Formula  Space group  System  Functional  Remark  Result  lab value
Zr₂SnMoS₈  P2/m, No. 10  -  GGA-PBEsol  -  density of states within about 0.4 eV of the Fermi level 0.292 states/eV per atom  -
LaYAl₂O₆  I4̄2m, No. 121  biaxially strained by +0.8% in the (001) plane  PET-OMat-S (machine-learned potential)  -  energy relative to the unstrained cell 1.305 meV/atom; mean in-plane stress, positive in tension 2.401 GPa  -
PbSnBi₂  R3m, No. 160  -  GGA-PBE  -  density of states within about 0.2 eV of the Fermi level 0.602 states/eV per atom; mean Fermi velocity 9.049 10⁵ m/s  -
Ga7As6Sb  I-4m2  -  PET-OMat-S (machine-learned potential)  -  bulk modulus 57 GPa  -
14H-SiC  P3m1, No. 156  biaxially strained by +2% in the (0001) plane  PBE0@PBE  -  theoretical smallest direct gap 4.580 eV  unstrained SiC (3C, F-43m): smallest direct gap = 6.0 eV (298 K)
Be2TaVC2  P-6m2  -0.75% biaxial strain in the (10-10) plane  GGA-PBE  -  density of states within about 0.2 eV of the Fermi level 0.477 states/eV per atom; energy relative to the unstrained cell 1.518 meV/atom; mean in-plane stress, positive in tension -3.695 GPa  -
GaAlAs2  P3m1  -  SevenNet-0+D3(BJ) (machine-learned potential)  without LO-TO splitting  highest zone-center phonon 304 cm-1  -
cubic Ag₂O  -  biaxially strained by +1.6% in the (001) plane  DFT-LDA  -  lowest optical phonon at the zone centre (negative if imaginary) 28.48 cm⁻¹  -
PtVGeSi  Pm, No. 6  -  GGA-PBEsol  -  formation energy -0.4 eV/atom  -
K₄PtNiH₄  P4/mmm, No. 123  uniaxial [110] strain of -3%  GGA-PBEsol  -  volume 19 Å³/atom  -
CrVSe2Te2  P-6m2  +1.5% biaxial strain in the (0001) plane  rev-vdW-DF2  -  density of states within about 0.2 eV of the Fermi level 0.785 states/eV per atom; spin polarisation near the Fermi level 26.54 %; largest spin moment on one atom 2.252 μB; energy relative to the unstrained cell 28.96 meV/atom; mean in-plane stress, positive in tension -2.526 GPa  -
cubic perovskite BaRuO3  Pm-3m  +2.25% shear strain between [110] and [001]  GGA-PBE  -  magnetic moment 0.4 μB/atom  unstrained BaRuO3 (3C cubic perovskite, Pm-3m): saturation moment per atom = 0.16 μB
LiNi2InF8  I422  -  GGA-PBE  -  largest spin moment on one atom 1.621 μB  -
PtAgCu₃  Cm, No. 8  -  PET-OMat-S (machine-learned potential)  -  volume 14 Å³/atom  -
gallite (CuGaS₂)  -  -  GGA-PBE  -  formation energy -0.6 eV/atom  -
HfTa₂C₃  Immm, No. 71  -  DFT-LDA  -  formation energy -0.8 eV/atom  -
Ti  Fm-3m  -  GGA-PBE  -  lattice constant a 4.109 Å; density 4.585 g/cm³; mean distance to the nearest neighbour 2.905 Å  Ti (fcc, Fm-3m): a = 4.02 Å (film, nanostructure, nanocrystalline, initial growth stage, ion-beam sputtered); Ti (α, hexagonal, P63/mmc): density = 4.5 g/cm³
TiWO5  I4mm  -  r²SCAN  -  volume 17 Å³/atom  -
tetragonal BiOCl  -  uniaxial [001] strain of +1%  DFT-LDA  -  volume 18 Å³/atom  unstrained BiOCl (P4/nmm): volume = 18.52 Å³/atom (diffraction)
ordered SnSe₀.₇₅S₀.₂₅  Pm3̄m, No. 221  -  GGA-PBE  -  density 5.706 g/cm³; mean distance to the nearest neighbour 3.002 Å; lattice constant a 6.004 Å; mean distance from the Sn site to its 6 nearest neighbours 3.002 Å  -
Ho₂Co₃Zn₁₂Si₂  R3̄m, No. 166  -  GGA-PBE  4f levels left out  theoretical gap between filled and empty bands at the mesh's k-points, which can be wider than the band gap (0 if under 0.1 eV) 0.00 eV  -
In₂Ga₃AlP₆  P3m1, No. 156  -  GGA-PBEsol  -  elastic constant C13 40.92 GPa; elastic constant C33 157.1 GPa; elastic constant C44 37.68 GPa; Poisson's ratio (Hill average) 0.267; Vickers hardness (empirical estimate) 6.455 GPa; longitudinal speed of sound in a polycrystal 5.712 km/s  -
CuSO₄  F4̄3m, No. 216  -  WC  -  magnetic moment 0.2 μB/atom  -
AgIn  Pm, No. 6  biaxially strained by +0.8% in the (001) plane  SevenNet-l3i5 (machine-learned potential)  -  volume 22 Å³/atom  -
NaMg₄LaSb₄  P2/m, No. 10  -  PET-OMat-S+D3(BJ) (machine-learned potential)  without LO-TO splitting  highest zone-center phonon 264 cm-1  -
NbVMoSi₆  P2, No. 3  -  GGA-PBE  -  mean distance from the Nb site to its 10 nearest neighbours 2.662 Å  -
S  Pbam, No. 55  uniaxial [001] strain of -1%  PBE+D3(BJ)  doubtful  energy relative to the unstrained cell 1.924 meV/atom  -
hcp Zn  P6₃/mmc, No. 194  uniaxial [0001] strain of -1%  r²SCAN  -  density of states within about 0.2 eV of the Fermi level 0.169 states/eV per atom; mean Fermi velocity 15.24 10⁵ m/s; energy relative to the unstrained cell 0.745 meV/atom; uniaxial stress, positive in tension -1.395 GPa  -
KTaO₃  Pm3̄m, No. 221  uniaxial [111] strain of -3%  rVV10  doubtful  hole mass (harmonic mean over directions) 1.518 m_e  -
EuCO₃  R3m, No. 160  external pressure of 6 GPa  GGA-PBE  -  change in volume -9.936 %  -
ordered Cd₀.₂₅Zn₀.₇₅S₀.₇₅Se₀.₂₅  R3m, No. 160  biaxially strained by +2% in the (0001) plane  GGA-PBEsol  -  lowest optical phonon at the zone centre (negative if imaginary) 62.75 cm⁻¹  -
LaTiNO2  Pmma  -  HSE  -  theoretical smallest direct gap 1.765 eV  -